Calculated properties

Crystal; Symmetry; Case; measured; Theory; Remark; Result
LaAlGeO5; C2/c; neutral O vacancy (next to 1 Ge), 48-atom cell; -; hybrid DFT (HSE06); -; "calculated largest gap near EF 4.727 eV; calculated energy of the lowest unoccupied state relative to the highest occupied state 4.727 eV"
InGa3Te2Se2; P3m1, #156; -; -; HSE06+D3(BJ); -; "calculated largest gap near EF 0.914 eV; calculated energy of the lowest unoccupied state relative to the highest occupied state 0.914 eV"
Pb2CdS3; P-3m1, #164; neutral Cd antisite on the Pb site, 24 atoms per supercell; -; hybrid DFT (HSE06); -; "calculated largest gap near EF 1.084 eV; calculated energy of the lowest unoccupied state relative to the highest occupied state 1.084 eV"
K4Na2AsBi; P-6m2, #187; Te replacing As, substitution level 1/4; -; DFT (r2SCAN); -; "calculated largest gap near EF 0.221 eV; calculated energy of the lowest unoccupied state relative to the highest occupied state 0.000 eV"
MgSb2P2O10; P1, #1; C replacing P (site 1 of 2), substitution level 1/6; -; N12-SX; -; "calculated largest gap near EF 1.696 eV; calculated energy of the lowest unoccupied state relative to the highest occupied state 1.188 eV; total spin moment per cell 1 μ_B; maximum spin magnetic moment on a single atom 0.417 μ_B"
Cu2ZnSnS4; Pmn21, #31; Hg replacing Zn, substitution level 1/4; -; HISS+SOC; -; "calculated largest gap near EF 1.607 eV; calculated energy of the lowest unoccupied state relative to the highest occupied state 1.607 eV"
ordered chalcopyrite ZnSnP2; -; Hf replacing Zn, substitution level 1/8; undoped ZnSnP2 (chalcopyrite, I-42d): band gap = 1.64 eV (photoelectrochemical measurement); hybrid DFT (HSE06); -; "calculated largest gap near EF 1.084 eV; calculated energy of the lowest unoccupied state relative to the highest occupied state 0.000 eV; maximum spin magnetic moment on a single atom 0.002 μ_B"
SrLaAgS2Te; Cmcm; -; -; DFT (PBEsol); -; "calculated largest gap near EF 1.056 eV; calculated energy of the lowest unoccupied state relative to the highest occupied state 1.056 eV"
Cs4RbCuO2Se; P4/mmm, #123; -; -; hybrid DFT (HSE06); -; "calculated largest gap near EF 2.038 eV; calculated energy of the lowest unoccupied state relative to the highest occupied state 2.038 eV"
K3H2F; I4/mmm, #139; Cl replacing F, substitution level 1/9; -; B1WC; -; "calculated largest gap near EF 5.045 eV; calculated energy of the lowest unoccupied state relative to the highest occupied state 5.045 eV"
SrTe2; Pnma, #62; neutral Te vacancy defect (8-fold site), 24 atoms per supercell; -; hybrid DFT (HSE06); doubtful: the cells may differ in a second way, such as a distortion that only some of them made, so their differences needn't come from the stated change; "calculated largest gap near EF 1.417 eV; calculated energy of the lowest unoccupied state relative to the highest occupied state 1.417 eV"
SnS2; I41/amd, #141; Re replacing Sn, substitution level 1/8; undoped SnS2 (CdI2 type, P-3m1): band gap = 2.21 eV (single crystal, 300 K, indirect, allowed transitions, optical absorption); DFT (r2SCAN); -; "calculated largest gap near EF 0.513 eV; calculated energy of the lowest unoccupied state relative to the highest occupied state 0.513 eV"
trirutile-type NiTa2O6; -; Cr replacing Ni, 25% Cr substitution; -; hybrid DFT (HSE06); doubtful: the moment doesn't fit the electron count, so bands are partly filled on this k-mesh; "calculated largest gap near EF 2.889 eV; calculated energy of the lowest unoccupied state relative to the highest occupied state 0.000 eV; total spin moment per cell 9 μ_B; maximum spin magnetic moment on a single atom 2.884 μ_B"
zircon-type ScVO4; I41/amd; Sb substituting for Sc, 1 in 6; undoped ScVO4 (I41/amd): optical gap = 3.49 eV (77 K, lowest band of the luminescence excitation spectrum); PBE0; -; "calculated largest gap near EF 3.381 eV; calculated energy of the lowest unoccupied state relative to the highest occupied state 3.381 eV"
MnGaAlO4; Cmcm, #63; neutral Al antisite on the Ga site, 28 atoms per supercell; -; DFT (r2SCAN); not the ground state; "calculated largest gap near EF 1.206 eV; calculated energy of the lowest unoccupied state relative to the highest occupied state 1.206 eV"
delafossite CuInO2; R-3m, #166; Bi replacing Cu, substitution level 1/7; -; GAM; doubtful: the moment doesn't fit the electron count, so bands are partly filled on this k-mesh; "calculated largest gap near EF 0.622 eV; calculated energy of the lowest unoccupied state relative to the highest occupied state 0.000 eV"
Zn3Se2Te; P3m1, #156; P replacing Se (site 1 of 2), substitution level 1/8; -; DFT (r2SCAN); -; "calculated largest gap near EF 1.407 eV; calculated energy of the lowest unoccupied state relative to the highest occupied state 0.000 eV"
RbSbTe2; R-3m, #166; Se replacing Te, substitution level 1/14; -; vdW-DF; -; "calculated largest gap near EF 0.801 eV; calculated energy of the lowest unoccupied state relative to the highest occupied state 0.801 eV"
Pb7S5SeTe; Imm2, #44; neutral Pb vacancy defect (site 2 of 7), 28 atoms per supercell; -; DFT-LDA; -; "calculated largest gap near EF 0.236 eV; calculated energy of the lowest unoccupied state relative to the highest occupied state 0.000 eV"
cubic KTaO3; -; Se replacing O, substitution level 1/24; undoped KTaO3 (Pm-3m): band gap = 3.5 eV (powder, diffuse reflectance); evGW@r2SCAN; -; "calculated largest gap near EF 3.415 eV; calculated energy of the lowest unoccupied state relative to the highest occupied state 3.415 eV"
orthorhombic InS; -; -; band gap = 2.11 eV (orthorhombic, single crystal, 10 K, optical absorption); HISS; doubtful: it relaxed to a cell whose proportions differ from the given one's by over 8%; "calculated largest gap near EF 3.093 eV; calculated energy of the lowest unoccupied state relative to the highest occupied state 3.093 eV"
pyrite-type MgO2; -; Ge replacing Mg, substitution level 1/16; MgO2 (Pa-3): optical gap = 4.41 eV (nanostructure, UV-Vis absorption); DFT-LDA; -; "calculated largest gap near EF 2.107 eV; calculated energy of the lowest unoccupied state relative to the highest occupied state 2.107 eV"
In5AlNP5; Cm; -; -; r2SCANh; doubtful; "calculated largest gap near EF 0.237 eV; calculated energy of the lowest unoccupied state relative to the highest occupied state 0.237 eV"
HgMnO3; R-3, #148; -; -; PBE0; -; "calculated largest gap near EF 3.366 eV; calculated energy of the lowest unoccupied state relative to the highest occupied state 3.366 eV; maximum spin magnetic moment on a single atom 2.763 μ_B"
La2ScAlO6; P21/c, #14; Lu replacing Sc, substitution level 1/4; -; HLE16; -; "calculated largest gap near EF 1.938 eV; calculated energy of the lowest unoccupied state relative to the highest occupied state 1.938 eV"
ilmenite ZnSnO3; -; Nb replacing Sn, substitution level 1/8; undoped ZnSnO3 (R-3): optical gap = 3.7 eV (at an unstated temperature, by optical absorption); DFT (PBEsol); -; "calculated largest gap near EF 1.580 eV; calculated energy of the lowest unoccupied state relative to the highest occupied state 0.000 eV"
AgRhGeS4; Imma; As substituting for S (next to 1 Ag, 1 Ge and 2 Rh), 1 in 16; -; HSEsol; doubtful: the moment doesn't fit the electron count, so bands are partly filled on this k-mesh; "calculated largest gap near EF 0.625 eV; calculated energy of the lowest unoccupied state relative to the highest occupied state 0.000 eV; total spin moment per cell 0.750 μ_B; maximum spin magnetic moment on a single atom 0.157 μ_B"
SrCaHf2O6; Imm2, #44; neutral O vacancy defect (site 1 of 3), 30 atoms per supercell; -; hybrid DFT (HSE06); -; "calculated largest gap near EF 3.438 eV; calculated energy of the lowest unoccupied state relative to the highest occupied state 1.698 eV"
delafossite LaCuO2; -; Pt replacing Cu, substitution level 1/8; -; DFT (r2SCAN); -; "calculated largest gap near EF 2.123 eV; calculated energy of the lowest unoccupied state relative to the highest occupied state 0.000 eV"
InAl3Sb4; P-4m2, #115; Te replacing Sb (next to 4 Al), substitution level 1/16; -; DFT (PBEsol); -; "calculated largest gap near EF 0.754 eV; calculated energy of the lowest unoccupied state relative to the highest occupied state 0.000 eV"
ZrTiGe2O8; P2, #3; Si replacing Ge (site 1 of 2), substitution level 1/4; -; hybrid DFT (HSE06); -; "calculated largest gap near EF 4.403 eV; calculated energy of the lowest unoccupied state relative to the highest occupied state 4.403 eV"
RbBrCl2; R-3m, #166; Te replacing Br, substitution level 1/12; -; hybrid DFT (HSE06); doubtful; calculated largest gap near EF 1.194 eV